Simulation summary

Experiment gives NaI (Fm-3m) a highest zone-centre phonon of 115 cm⁻¹ (film, far-infrared transmission). PBE predicts that rocksalt NaI (remark: without LO-TO splitting) has a highest phonon wavenumber at q = 0 (without LO–TO splitting) of 103 1/cm.
MACE-MPA-0 (machine-learned potential) predicts that tetragonal SnInAu6 in P4/mmm, no. 123 (remark: without LO-TO splitting) has a highest phonon wavenumber at q = 0 (without LO–TO splitting) of 115 1/cm.
PBEsol gives tetragonal Al2CoNi in P4/mmm, no. 123 (on the lattice of RuCoAl2) (remark: without LO-TO splitting) a highest phonon wavenumber at q = 0 (without LO–TO splitting) of 356 1/cm.
When FeS2 (Pnnm) is measured, the highest zone-centre phonon is 455 cm⁻¹ (Raman scattering). PET-OMat-S (machine-learned potential) gives marcasite FeS2 in Pnnm (remark: without LO-TO splitting) a highest phonon wavenumber at q = 0 (without LO–TO splitting) of 451 1/cm.
PBEsol gives CdI2-type RhTe2 (remark: without LO-TO splitting) a highest phonon wavenumber at q = 0 (without LO–TO splitting) of 197 1/cm.
GFN1-xTB (tight binding) gives TiN (+5.4% shear strain between [110] and [001]) (remark: without LO-TO splitting) a highest phonon wavenumber at q = 0 (without LO–TO splitting) of 291 1/cm.
LDA predicts that tetragonal CuBaSF in P4/nmm, no. 129 (on the lattice of BaCuSeF) (remark: without LO-TO splitting) has a highest phonon wavenumber at q = 0 (without LO–TO splitting) of 281 1/cm.
PET-OMAD-S+D3(BJ) (machine-learned potential) predicts that InSbSeTe2 in P21/m (remark: without LO-TO splitting) has a highest phonon wavenumber at q = 0 (without LO–TO splitting) of 174 1/cm.
LDA predicts that trigonal ordered ZnS0.5Se0.5 in P3m1, no. 156 (remark: without LO-TO splitting) has a highest phonon wavenumber at q = 0 (without LO–TO splitting) of 361 1/cm.
Experimentally, InSe (R3m) has a highest zone-centre phonon of 227 cm⁻¹ (gamma (layered), Raman). PET-OMat-S+D3(BJ) (machine-learned potential) predicts that γ-InSe in R3m, no. 160 (remark: without LO-TO splitting) has a highest phonon wavenumber at q = 0 (without LO–TO splitting) of 221 1/cm.
WC predicts that tetragonal ordered CdS0.5Te0.5 in P-4m2, no. 115 (+1.5% biaxial strain in the (110) plane) (remark: without LO-TO splitting) has a highest phonon wavenumber at q = 0 (without LO–TO splitting) of 231 1/cm.
PET-MAD-S 1.6 (machine-learned potential) gives AlIn in P-6m2 (remark: without LO-TO splitting) a highest phonon wavenumber at q = 0 (without LO–TO splitting) of 220 1/cm.